Computed values

Ta5Mo3 (P4/mmm) | HSE06 | computed energy gap 0.00 eV
orthorhombic AgLiCu2Br4 (I222), using the KLiCu2Br4 cell parameters | HSEsol | computed energy gap 2.09 eV
TaRuIrCu (Pmmm) | GGA-PBEsol | computed energy gap 0.00 eV
Na4AuIBrCl (P2/m), -1.6% uniaxial strain along [001] | LDA | computed energy gap 2.35 eV
tetragonal HfCoGe2 (P4/nmm), +1.5% (110) biaxial strain | vdW-DF2 | computed energy gap 0.00 eV
β-tellurium(VI) oxide, under uniaxial strain of +3% in the [0001] direction, other dimensions fixed | RS-DDH | computed energy gap 2.80 eV [experiment: unstrained TeO3 (VF3-type rhombohedral (phase I, beta-TeO3), R-3c): band gap 3.25 eV (powder)]
tetragonal RaAuSF (P4/nmm) | HSE06 | computed energy gap 1.25 eV
Ca2MgNBi (P4/mmm), on the lattice of Ca2MgNSb | HSE06 | computed energy gap 0.00 eV
tetragonal ordered Cs0.5Rb0.5MgP (P4mm) | vdW-DF3-opt2 | computed energy gap 1.45 eV
NiAs-type barium monoxide | r²SCAN+D3(BJ) | computed energy gap 2.91 eV [experiment: BaO (Fm-3m): band gap 4.2 eV (single crystal)]
tetragonal Sc4RuAg3 (P4/mmm) | r²SCAN+SOC | computed energy gap 0.00 eV
tetragonal HfNiAl5 (P4/mmm) | HISS | computed energy gap 0.00 eV
trigonal Fe2Ga2Ge (P-3m1) | GGA-PBEsol (remark: not the ground state) | computed energy gap 0.00 eV
monoclinic Ca2O2Cl3 (C2/m), -2% [100] uniaxial strain | HSE06 | computed energy gap 0.00 eV
tetragonal Rb2PBr5 (I4mm) | HSE06 | computed energy gap 3.22 eV
hexagonal ZrAuCu (P-6m2) | r²SCAN+rVV10 | computed energy gap 0.00 eV
BeCN2 (I-42d), at 6 GPa | HSE06 | computed energy gap 5.65 eV
tetragonal bismuth oxyselenide (I4/mmm) | GGA-PBEsol | computed energy gap 0.44 eV
rhombohedral Na2MnSnI6 (R3) | PBEsol+DMFT | computed energy gap 2.61 eV
Ti2Pt2GeSi (R3m) | AM05 | computed energy gap 0.86 eV
CuAu-ordered CuAlSe2 (P-4m2) | rVV10 | computed energy gap 0.76 eV [experiment: CuAlSe2 (I-42d): band gap 2.7 eV]
orthorhombic Pd3Cu5 (Cmmm), under uniaxial strain of +2.4% in the [001] direction, other dimensions fixed | HSE06 | computed energy gap 0.00 eV
rhombohedral ordered Mg0.4Zn0.6S0.4Se0.6 (R3m) | HSE06 | computed energy gap 2.80 eV
cubic BaSrMgWO6 (F-43m), at 5 GPa | GGA-PBEsol | computed energy gap 2.88 eV